Simulation summary

orthorhombic Na2ClI in Amm2 was studied in HSE06@PBE, where its computed direct gap Eg,dir equals 4.190 eV.
monoclinic Cd4TeSeS2 in Cm was studied in r2SCAN, where its computed direct gap Eg,dir equals 0.870 eV.
tetragonal SnHfO4 in P-4m2 was studied in HSE06, where its computed direct gap Eg,dir equals 3.584 eV.
Within PBE0@PBE, trigonal Zn3Se2Te in P3m1 is found to have a computed direct gap Eg,dir of 2.137 eV.
Within optB88-vdW, monoclinic Zn2ScKF8 in Cm is found to have a computed direct gap Eg,dir of 4.537 eV.
trigonal ZnMg2O3 in P3m1 (P3m1-type order, 33% pairs of dissimilar atoms) was studied in HSE06, where its computed direct gap Eg,dir equals 3.747 eV.
cubic GaAl3Sb4 in P-43m was studied in HSE06@PBE, where its computed direct gap Eg,dir equals 1.279 eV.
cubic Al3YN4 in Pm-3m was studied in PBEsol, where its computed direct gap Eg,dir equals 1.465 eV.
HfTiO4 in P-4m2 (at 6 GPa) was studied in GLLB-SC, where its computed direct gap Eg,dir equals 4.489 eV.
beta-Ge3N4 in P63/m (+3% biaxial strain in the (0001) plane) was studied in PBE, where its computed direct gap Eg,dir equals 1.073 eV.
Cs2RbTaO8 in I-42m (+3% biaxial strain in the (001) plane) was studied in HSE06@PBE, where its computed direct gap Eg,dir equals 5.964 eV.
Within HSE06@PBE, monoclinic Rb2PNO6 in Pm (at the lattice parameters of K2PNO6) is found to have a computed direct gap Eg,dir of 5.263 eV.
orthorhombic calcium hafnate in Pnma (under biaxial strain of +0.5% in the (100) plane) was studied in LDA, where its computed direct gap Eg,dir equals 4.446 eV.
Within PBEsol, trigonal Sn3CaBa2O9 in P-3m1 (at the lattice parameters of Ba2CaTi3O9) is found to have a computed direct gap Eg,dir of 2.984 eV.
Within PBE0@PBE, CsKGe2Br6 in Pm is found to have a computed direct gap Eg,dir of 4.834 eV.
Within HSEsol, SnPSe3 in P21/c (-3% uniaxial strain along [100], other dimensions held) is found to have a computed direct gap Eg,dir of 1.915 eV. In experiments on unstrained SnPSe3 (P21/c), the band gap is 1.73 eV (single crystal).
Within HSE06@PBE, orthorhombic Ca3PSb in Pmm2 is found to have a computed direct gap Eg,dir of 0.996 eV.
HfSSe in C2/m (at 1.5 GPa) was studied in GW (G0W0 from PBE) (remark: doubtful: the step to a band edge, which was taken from another method's bands, may not hold here), where its computed direct gap Eg,dir equals 0.837 eV.
Within HSE06@PBE, trigonal Mo4SSe7 in P3m1 (under biaxial strain of -1.5% in the (0001) plane) is found to have a computed direct gap Eg,dir of 1.784 eV.
Within revPBE+D3(BJ)+U, MgZnO2 in R-3m is found to have a computed direct gap Eg,dir of 4.008 eV. Measurements on MgZnO2 (alloy, P63mc) find a band gap of 4.5 eV (film).
orthorhombic BiLiSCl2 in Cmcm was studied in HSE06, where its computed direct gap Eg,dir equals 3.234 eV.
orthorhombic Be3HgS2Se2 in Pmm2 was studied in PBEsol, where its computed direct gap Eg,dir equals 1.511 eV.
tetragonal SnGeO2 in P4/nmm (under biaxial strain of +1.5% in the (001) plane) was studied in SCAN, where its computed direct gap Eg,dir equals 2.181 eV.
Within r2SCAN, BaZnOSe in Pm is found to have a computed direct gap Eg,dir of 1.350 eV.